Calculated properties

rhombohedral KNiP$_3$O$_9$ (R3, #146), (11$\bar{2}$0) in-plane biaxial strain of +0.75%
functional: GGA-PBE
volume: 15.4 Å³/atom
expt.: unstrained KNiP3O9 (R3): volume 14.58 Å³/atom (diffraction)